| Compound | Space group | System | Method | Remark | Result | measured |
|---|---|---|---|---|---|---|
| ScPdGa | Pnma | (001) surface, 15.0 Å film | hybrid DFT (HSE06) | doubtful: it includes the strain energy of another functional's geometry | γ$_{surf}$ 1.9 J/m2 | - |
| Hf$_{3}$Ta$_{3}$ZrV$_{2}$ | R3 | - | DFT (LDA) | doubtful: it includes the strain energy of another functional's geometry | ΔH$_{f}$ 0.1 eV atom⁻¹ | - |
| FePt$_{5}$Zn$_{4}$ | P4/mmm | - | PBEsol+SOC | - | net magnetization 0.3 μB per atom | - |
| Ag$_{9}$Cu | P2/m | - | hybrid DFT (HSE06) | - | density of states N(E) averaged over approximately E$_{F}$ ± 0.4 eV 0.221 states/eV per atom | - |
| Ga$_{2}$SiSe | I$\bar{4}$2d | - | r2SCAN+rVV10 | - | ΔH$_{f}$ -0.3 eV atom⁻¹ | - |
| NiGe4 | P4/nbm | (101) surface, 7.6 Å film | DFT (PBEsol) | - | γ$_{surf}$ 0.7 J/m2 | - |
| Co$_{5}$Se$_{8}$(001) surface | F$\bar{4}$3m | film thickness 9.7 Å | r2SCAN+rVV10 | - | work function 5.2 eV | - |
| α-iron | - | - | r2SCAN+SOC | - | density of states N(E) averaged over approximately E$_{F}$ ± 0.4 eV 0.788 states/eV per atom; largest local magnetic moment (spin contribution) 2.735 μ_B; largest magnitude of the atomic orbital moment μ$_{L}$ 0.038 μ_B | ordered moment = 2.2 μB (for Fe, polarized neutron diffraction) |
| fergusonite lanthanum niobate | - | Re$_\text{Nb}$ center, site fraction 1/4 | hybrid DFT (HSE06) | - | calculated widest band gap in the vicinity of the Fermi level 2.280 eV; calculated HOMO-LUMO gap 2.280 eV; total magnetic moment per cell 2 μ_B | undoped LaNbO4 (monoclinic fergusonite, C2/c): band gap = 4.35 eV (powder, UV-vis diffuse reflectance) |
| SrSn$_{2}$Se$_{3}$ | P$\bar{3}$m1 | V$_\text{Sn}^{0}$ center, relative to the pure elements, supercell of 24 atoms | MACE-MPA-0 (machine-learned potential) | - | ΔE$_{f}$ 1.0 eV | - |
| ordered BiSbS$_{1.5}$Te$_{1.5}$ | - | Zr$_\text{Bi}$ center in a sheet, site fraction 1/4 | DFT (PBEsol) | - | calculated widest band gap in the vicinity of the Fermi level 0.363 eV; calculated HOMO-LUMO gap 0.000 eV | - |
| Ni$_{6}$Cu$_{3}$Sn$_{2}$Sb | P$\bar{3}$m1 | - | DFT (PBEsol) | - | density of states N(E) averaged over approximately E$_{F}$ ± 0.4 eV 0.542 states/eV per atom | - |
| wurtzite zinc selenide | P6$_{3}$mc | - | revPBE0 | - | calculated widest band gap in the vicinity of the Fermi level 3.036 eV; calculated HOMO-LUMO gap 3.036 eV | band gap = 2.83 eV (wurtzite, 300 K) |
| ordered Al$_{2}$Ge$_{0.5}$Si$_{0.5}$O$_{5}$ | Amm2 | V$_\text{O}^{0}$ center (site 2 of 6), 48-atom supercell | optB88-vdW | doubtful | calculated widest band gap in the vicinity of the Fermi level 2.242 eV | - |
| yttrium orthovanadate (YVO$_{4}$) | I4$_{1}$/amd | - | vdW-DF3-opt2 | - | calculated widest band gap in the vicinity of the Fermi level 3.018 eV; calculated HOMO-LUMO gap 3.018 eV | optical gap = 3.7 eV (powder, 295 K, inflection point of the photoluminescence excitation edge) |
| C15 NbCr$_{2}$ | - | - | MS2 | - | density of states N(E) averaged over approximately E$_{F}$ ± 0.4 eV 1.026 states/eV per atom | - |
| Sc$_{3}$AsS$_{2}$ | P$\bar{3}$m1 | - | r2SCAN+SOC | - | density of states N(E) averaged over approximately E$_{F}$ ± 0.4 eV 0.435 states/eV per atom | - |
| CsTlTeSe$_{2}$(010) surface | C2/m | film thickness 10.7 Å | DFT (PBEsol) | - | γ$_{surf}$ 0.2 J/m2 | - |
| ordered Na$_{0.5}$Li$_{0.5}$VSe$_{2}$ | C2/m | - | MACE-MPA-0 (machine-learned potential) | - | V/N 19 Å³/atom | - |
| Ca2Nb2O7 | Fd-3m | Te substituting for Nb, 1 in 8 | r2SCAN+rVV10 | - | total magnetic moment per cell 1 μ_B; largest local magnetic moment (spin contribution) 0.158 μ_B | - |
| Ca$_{3}$MgO$_{4}$ | Pmmm | V$_\text{O}^{0}$ center (site 3 of 3), 32-atom supercell | DFT (r2SCAN) | - | mean outward relaxation of the nearest neighbours around the defect 0.057 Å; maximum host-atom displacement Δr$_{max}$ 0.078 Å | - |
| CaZnAsH | R$\bar{3}$m | - | hybrid DFT (HSE06) | - | V/N 18 Å³/atom | - |
| TaSn3S7Se | P3m1 | Sb substituting for Ta, 1 in 4 | rev-vdW-DF2 | - | density of states N(E) averaged over approximately E$_{F}$ ± 0.4 eV 0.157 states/eV per atom | - |
| Mg$_{3}$Pd$_{12}$Ag | P4/mmm | V$_\text{Pd}^{0}$ center (site 2 of 5), relative to the pure elements, supercell of 32 atoms | hybrid DFT (HSE06) | doubtful: it includes the strain energy of another functional's geometry | ΔE$_{f}$ 1.1 eV | - |
| BaZnTiSe$_{4}$ | - | (100)-oriented slab, ~12 Å thick, indexed on the ordered crystal's axes | hybrid DFT (HSE06) | - | electron affinity χ 3.7 eV | - |
| Pt$_{7}$Au$_{2}$ | P$\bar{3}$1m | - | PET-MAD-S 1.6 (machine-learned potential) | without LO-TO splitting | ω$_{max}$(Γ) 148 cm⁻¹ | - |
| PtPd$_{8}$(001) surface | I4/mmm | film thickness 3.9 Å | DFT (r2SCAN) | - | work function 5.1 eV | - |
| ordered InGaS$_{1.5}$Se$_{1.5}$(100) surface | C2 | film thickness 14.3 Å | PET-OMAD-S (machine-learned potential) | - | γ$_{surf}$ 0.3 J/m2 | - |
| Sc4TiN5 | I4/mmm | neutral Sc vacancy (site 2 of 2), 50-atom cell, from the pure elements | PET-OMat-S (machine-learned potential) | - | ΔE$_{f}$ 5.3 eV | - |
| SrV4O10 | P-1 | Pd substituting for V (site 2 of 4), 1 in 8 | B3PW91 | doubtful | calculated widest band gap in the vicinity of the Fermi level 1.525 eV | - |
| TaRu3Al2 | P4/mmm | - | rVV10 | doubtful: it includes the strain energy of another functional's geometry | ΔH$_{f}$ -0.6 eV atom⁻¹ | - |
| CaCr$_{2}$B$_{6}$ | Immm | V$_\text{B}^{0}$ center (site 2 of 2), relative to the pure elements, supercell of 27 atoms | DFT (PBEsol) | - | ΔE$_{f}$ 2.9 eV | - |